We ran HSE06 on CaPd3B (calcium palladium boride) (Pm-3m) and found that its V/N is 15.6 A^3/atom.
We ran r2SCAN on the Mg-Hf-Y-Ag compound MgHfYAg (P4mm) and found that its V/N is 23.0 A^3/atom.
We ran r2SCAN on Sn2Sb3O10 (C2/m) (remark: doubtful) and found that its V/N is 13.4 A^3/atom.
When InGaS3 (indium gallium sulfide) (Cmc21) (uniaxial strain ∥ [001]: -1%) is calculated with rev-vdW-DF2, the V/N is 22.4 A^3/atom.
We ran r2SCAN on Ca2RuAg3O6 (calcium ruthenium silver oxide) (C2/m) and found that its V/N is 15.0 A^3/atom.
We ran r2SCAN on Lu3O4Br (P4/mmm) and found that its V/N is 16.3 A^3/atom.
When ScCd3AlO6 (R3m) is calculated with MACE-MPA-0 (machine-learned potential), the V/N is 13.8 A^3/atom.
We ran PET-OMat-S (machine-learned potential) on W2Cu5Pt7Au2 (I-42m) and found that its V/N is 14.9 A^3/atom.
We ran AM05 on Fe3Pt (P4/mmm) and found that its V/N is 12.3 A^3/atom. As measured, Fe3Pt (Pm-3m) has a volume of 14.49 Å³/atom (diffraction).
When the W-Pd compound WPd (P4/nmm) is calculated with HSE06, the V/N is 15.4 A^3/atom.
We ran HSE06 on SnSeTe (I212121) (remark: doubtful: two programs disagree under PBEsol) and found that its V/N is 37.1 A^3/atom.
When the Ti-Mo compound TiMo3 (R-3m) (-3% biaxial strain parallel to (11-20)) is calculated with PBEsol, the V/N is 14.8 A^3/atom.